Computed values

Task: estimate the GGA-PBE result for In₂AlGaN₄ in Pm, no. 6.
Answer: volume 13.4 Å³ per atom

Task: estimate the r2SCAN+D3(BJ) result for AlB₇N₈ in Fmm2, no. 42 (at 1 GPa).
Answer: volume 9.1 Å³ per atom

Q: What does r²SCAN give for Al2AsSb in P3m1 (-3% biaxial strain in the (0001) plane)?
A: The volume is 24.9 Å³ per atom.

Q: What does GGA-PBEsol give for Rb₂CuSbCl₆ in P3̄m1, no. 164?
A: The volume is 27.0 Å³ per atom.

Q: What does Buckingham (force field) give for titanium dioxide-II (-1% biaxial strain in the (010) plane)?
A: The volume is 9.9 Å³ per atom.
When unstrained TiO2 (P42/mnm) is measured, the volume is 10.39 Å³/atom (diffraction).

Q: What does SevenNet-l3i5 (machine-learned potential) give for YAlSe₃ in R3̄c, no. 167?
A: The volume is 23.4 Å³ per atom.

Q: What does SevenNet-0 (machine-learned potential) give for HfWTi2O8 in Pm (+0.5% biaxial strain in the (001) plane)?
A: The volume is 11.7 Å³ per atom.

Task: estimate the GGA-PBE result for WMo₂ in Fmmm, no. 69 (-0.75% biaxial strain in the (001) plane).
Answer: volume 15.8 Å³ per atom

Task: estimate the PBE+D3(BJ) result for CaAgAs in P6̄2m, no. 189 (-0.8% biaxial strain in the (0001) plane).
Answer: volume 20.6 Å³ per atom
Measurements on unstrained CaAgAs (P-62m) find a volume of 21.32 Å³/atom (diffraction).

Task: estimate the Stillinger-Weber (force field) result for 8H-zinc sulfide (started as P63mc (form 1)).
Answer: volume 19.7 Å³ per atom
Measurements on it find a volume of 19.71 Å³/atom (8-layer polytype, diffraction).

Task: estimate the GGA-PBEsol result for Lu2ScInN4 in I-4m2.
Answer: volume 12.6 Å³ per atom

Task: estimate the MACE-MPA-0 (machine-learned potential) result for Al₂InGa₃As₆ in P31m, no. 157 (+1.6% biaxial strain in the (0001) plane).
Answer: volume 25.2 Å³ per atom

Q: What does GGA-PBEsol give for B₃NPAs in Cm, no. 8 (at 10 GPa)?
A: The volume is 9.8 Å³ per atom.

Task: estimate the GGA-PBEsol result for LiCuIn₂Se₄ in I4̄, no. 82.
Answer: volume 24.8 Å³ per atom

Q: What does PET-OMat-S (machine-learned potential) give for TiWN2 in R-3m (at 3 GPa)?
A: The volume is 9.8 Å³ per atom.

Task: estimate the GGA-PBEsol result for Cu₂PbGeSe₄ in I4̄, no. 82.
Answer: volume 24.8 Å³ per atom